Computed values

* Al₂AsIn₄PSb₄ [C2], 3 GPa: MN12-SX computed Eg 0.61 eV
* Cl₂FOP [P2₁/c], 8 GPa: rVV10 atomic volume 15.9 A^3/atom
* Bi₆Ga₅In [P3m1]: r²SCAN crystallographic density Dx 7.171 g cm⁻³, ⟨dNN⟩ 2.762 Å, unit-cell parameter a 4.551 Å, unit-cell parameter c 22.17 Å, average of the 4 shortest interatomic distances from the Bi site 2.783 Å
* NaSbSe₂ [R3̄m], biaxially strained by +1.5% in the (112̄0) plane: PBEsol total energy per atom referenced to zero strain 2.670 meV/atom, average in-plane stress (tensile positive) 1.099 GPa
* Al₃InSe₄ [P6₃mc]: LDA atomic volume 25.0 A^3/atom
* AlB2-type Si₂Y, [11̄00] axis strained uniaxially by +2.4%: r2SCAN+rVV10 atomic volume 18.9 A^3/atom [measured: unstrained Si2Y (P6/mmm): volume = 17.71 Å³/atom (diffraction)]
* Br₆NaRbTe [P312]: r²SCAN atomic volume 39.0 A^3/atom
* Au₄Ba₂CdMgZn₂ [C222]: r²SCAN density of electronic states g(E) within roughly 0.4 eV on either side of the Fermi level 0.433 states/eV per atom, Voigt–Reuss–Hill shear modulus 16.18 GPa, Hill-averaged Young's modulus 44.35 GPa, Γ-point frequency of the computational cell's topmost phonon branch 243.1 cm-1, energy of mixing ΔE_mix (reference states: BaMgAu₂Zn and BaCdAu₂Zn, both in space group I4̄m2) -3.113 meV/atom, νH 0.370
* orthorhombic NiGe [Pnma], +1% uniaxial strain along [001]: HSEsol atomic volume 12.8 A^3/atom [measured: unstrained NiGe (Pnma): volume = 13.40 Å³/atom (diffraction)]
* Ta4AsP3 [Cm]: r2SCAN+SOC atomic volume 16.1 A^3/atom
* LiSSeTl [I2₁2₁2₁]: TASK me* 0.37 m₀
* O₂Si [Pna2₁]: rigid-ion Morse (force field) (remark: doubtful; without LO-TO splitting) ω_max(Γ) 1112 cm-1 [measured: O2Si (P42/mnm): highest zone-centre phonon = 966.2 cm⁻¹ (Raman)]
* CuGa₆La [P4/mmm]: PBEsol density of electronic states g(E) within roughly 0.2 eV on either side of the Fermi level 0.222 states/eV per atom, Voigt–Reuss–Hill shear modulus 46.12 GPa, Hill-averaged Young's modulus 117.0 GPa, elastic stiffness constant C11 128.8 GPa, elastic stiffness constant C12 59.08 GPa, elastic stiffness constant C13 54.59 GPa
* SrCa2PbTe4 [P2/m]: PBEsol bulk modulus K 40 GPa
* Al₃InPSb₃ [R3m], -3% [112̄0] uniaxial strain, lateral dimensions fixed: PET-OMAD-S+D3(BJ) (machine-learned potential) (remark: without LO-TO splitting) ω_max(Γ) 437 cm-1
* PbSe₂ [P4₂/mnm]: r²SCAN computed Eg 0.00 eV
* O₃SiZn [Amm2]: PBE0+SOC atomic volume 13.1 A^3/atom [measured: O3SiZn (C2/c): volume = 11.05 Å³/atom (diffraction)]
* AuCu₃Mg₄ [P4/mmm]: PBEsol formation energy from the elements -0.20 eV/atom
* Se₆Sn₂Zr [R3̄], biaxially strained by -2.4% in the (0001) plane: r2SCAN+D3(BJ) atomic volume 25.7 A^3/atom
* AgLaYZn [F4̄3m]: PET-MAD-S 1.6 (machine-learned potential) bulk modulus K 54 GPa
* AsNaSe₂ [R3̄m]: PBEsol elastic stiffness constant C33 66.54 GPa, elastic stiffness constant C44 25.50 GPa, νH 0.248, longitudinal sound speed in the polycrystalline material 4.186 km/s, aggregate shear-wave velocity VS 2.424 km/s, θD from elastic constants 283.2 K
* Al2SeS [R3m]: PET-OMAD-S (machine-learned potential) bulk modulus K 21 GPa
* Ba₂BiF₂SbZn₂ [P4mm]: r2SCAN+rVV10+SOC formation energy from the elements -1.96 eV/atom
* GaIr₂Mg [P4/mmm], +1.5% (100) biaxial strain, out-of-plane dimension fixed: SCAN+rVV10 density of electronic states g(E) within roughly 0.2 eV on either side of the Fermi level 0.277 states/eV per atom, mean Fermi speed 8.881 10⁵ m/s, total energy per atom referenced to zero strain 9.560 meV/atom, average in-plane stress (tensile positive) 7.293 GPa
* CuAg3Si2Se6 [P1], at 0.5 GPa: HSE06 lowest optical phonon frequency at Γ (imaginary shown as negative) 29.04 cm-1
* Cl₂HY [P6₃/mmc]: PBEsol0 computed lowest direct band-gap energy E_dir 5.860 eV
* Al₃As₂P [P3m1]: AM05 me* 0.39 m₀
* B₃CNb₂Zr₄ [C2]: PET-OMAD-S (machine-learned potential) Voigt–Reuss–Hill shear modulus 70.22 GPa, Hill-averaged Young's modulus 181.8 GPa, νH 0.294, longitudinal sound speed in the polycrystalline material 6.122 km/s, aggregate shear-wave velocity VS 3.305 km/s, θD from elastic constants 441.7 K
* AgAs₂CuGa₄S₄ [C222]: PBEsol formation energy from the elements -0.45 eV/atom
* Co₂ReTi₃ [P4/mmm]: HSE06 atomic volume 13.6 A^3/atom
* AgS₂Sc [C2]: PBEsol bulk modulus K 70 GPa
* TiAuAl [F-43m]: rev-vdW-DF2 atomic volume 18.7 A^3/atom